Calculated properties

CsNO₂ (space group C2) was studied in GAM, where its volume equals 25.4 Å³ per atom.
Within DFT-r2SCAN, Cu₂CaGeSe₄ (space group I-42m) is found to have a volume of 24.0 Å³ per atom.
PbWF6 (space group Fm-3m) was studied in rSCAN, where its volume equals 21.6 Å³ per atom.
ZrPtGeSi (space group Pmn2₁) was studied in WC, where its volume equals 16.8 Å³ per atom.
Within SevenNet-0 (machine-learned potential), Hf₄NbMo (space group Cmmm) (remark: doubtful: it relaxed to a cell whose proportions differ from the given one's by over 8%) is found to have a volume of 20.0 Å³ per atom.
half-Heusler NaMgP (space group F-43m) was studied in WC, where its volume equals 21.3 Å³ per atom.
Within PET-OMAD-S+D3(BJ) (machine-learned potential), GaBr₂I (space group C2/m) is found to have a volume of 33.4 Å³ per atom.
Sc₂HfZnN (space group P4/mmm) was studied in PET-OMat-S (machine-learned potential), where its volume equals 16.9 Å³ per atom.
Within GFN1-xTB (tight binding), zinc-blende SiGe (ε_[110] = +1%, uniaxial) is found to have a volume of 23.3 Å³ per atom.
Within HSE06+D3, Ca₂AsPS₆ (space group R3) (under biaxial strain of +0.5% in the (0001) plane) is found to have a volume of 25.3 Å³ per atom.
InS (space group Fmm2) was studied in r2SCAN+rVV10, where its volume equals 26.7 Å³ per atom. When InS (Pnnm) is measured, the volume is 23.29 Å³/atom (diffraction).
Within DFT-r2SCAN, SrRh₂Ge₂ (space group I4/mmm) is found to have a volume of 19.1 Å³ per atom.
Within HSE03, TiAg (space group Pmma) is found to have a volume of 17.4 Å³ per atom. In experiments on TiAg (P4/mmm), the volume is 17.17 Å³/atom (diffraction).
Pt₃Te₂Se₄ (space group Cm) was studied in BEEF-vdW, where its volume equals 23.9 Å³ per atom.
RbKCaPbO4 (space group P2/m) was studied in optB88-vdW, where its volume equals 16.9 Å³ per atom.
Within BLYP, ScRu2RhB2 (space group Cmmm) is found to have a volume of 13.3 Å³ per atom.